Computed values

Calculations on Nb2CAs MAX phase with BLYP yield an isotropic shear modulus of 108 GPa, an isotropic Young's modulus of 270 GPa, an isotropic Poisson's ratio of 0.252, an elastic constant C11 of 296 GPa, an elastic constant C12 of 103 GPa and an elastic constant C13 of 131 GPa. Calculations on α-zirconium tungstate with DFT-LDA yield an isotropic shear modulus of 28.4 GPa, an isotropic Young's modulus of 78.2 GPa, an isotropic Poisson's ratio of 0.376, an elastic constant C11 of 157 GPa, an elastic constant C12 of 79.1 GPa and an elastic constant C13 of 79.1 GPa. Experimentally, it has a C11 of 161.8 GPa (0 K, resonant ultrasound) and a C12 of 75.5 GPa (0 K, resonant ultrasound). With vdW-DF2, we obtain for rock-salt NaCl (space group Fm-3m) an isotropic shear modulus of 16.0 GPa, an isotropic Young's modulus of 40.1 GPa, an isotropic Poisson's ratio of 0.251, an elastic constant C11 of 55.3 GPa, an elastic constant C12 of 12.5 GPa and an elastic constant C13 of 12.5 GPa. In experiments on it, the shear modulus is 15 GPa (cubic, polycrystal, 293 K), the Young's modulus is 40 GPa (rock salt), the Poisson's ratio is 0.248 (treated as isotropic solid), the C11 is 48.7 GPa (cubic, single crystal, 298 K) and the C12 is 12.8 GPa (halite, single crystal, 298 K). With vdW-DF2, we obtain for C15 CaAl2 (space group Fd-3m) an isotropic shear modulus of 34.7 GPa, an isotropic Young's modulus of 84.6 GPa, an isotropic Poisson's ratio of 0.220, an elastic constant C11 of 98.6 GPa, an elastic constant C12 of 26.4 GPa and an elastic constant C13 of 26.4 GPa. As measured, CaAl2 (Fd-3m) has a Young's modulus of 85.5 GPa (nanoindentation) and a C11 of 97 GPa. Calculations on CuAl2-type Zr2Ni with GGA-PBEsol yield an isotropic shear modulus of 24.1 GPa, an isotropic Young's modulus of 68.0 GPa, an isotropic Poisson's ratio of 0.413, an elastic constant C11 of 178 GPa, an elastic constant C12 of 133 GPa and an elastic constant C13 of 94.7 GPa. In the lab, it shows a C11 of 154.77 GPa (single crystal, 293 K), a C12 of 128.2 GPa (single crystal, 293 K) and a C13 of 85.7 GPa (single crystal, 293 K). In the lab, Zr2Ni (I4/mcm) shows a Young's modulus of 76.82 GPa (polycrystal, film, nanoindentation). With optB88-vdW, we obtain for iron monoaluminide (space group Pm-3m, #221) an isotropic shear modulus of 97.2 GPa, an isotropic Young's modulus of 247 GPa, an isotropic Poisson's ratio of 0.271, an elastic constant C11 of 260 GPa, an elastic constant C12 of 140 GPa and an elastic constant C13 of 140 GPa. In the lab, it shows a Young's modulus of 260 GPa. Calculations on BaZnF4 (space group Cmc21) with LAK yield an isotropic shear modulus of 28.2 GPa, an isotropic Young's modulus of 73.8 GPa, an isotropic Poisson's ratio of 0.310, an elastic constant C11 of 137 GPa, an elastic constant C12 of 44.8 GPa and an elastic constant C13 of 68.8 GPa. With HSEsol, we obtain for cubic chromium mononitride an isotropic shear modulus of 218 GPa, an isotropic Young's modulus of 524 GPa, an isotropic Poisson's ratio of 0.201, an elastic constant C11 of 681 GPa, an elastic constant C12 of 97.2 GPa and an elastic constant C13 of 97.2 GPa. In experiments on it, the Young's modulus is 400 GPa (B1-NaCl). In experiments on CrN (Fm-3m), the Poisson's ratio is 0.22 (film) and the C11 is 540 GPa (film, X-ray diffraction strain analysis of a polycrystalline coating).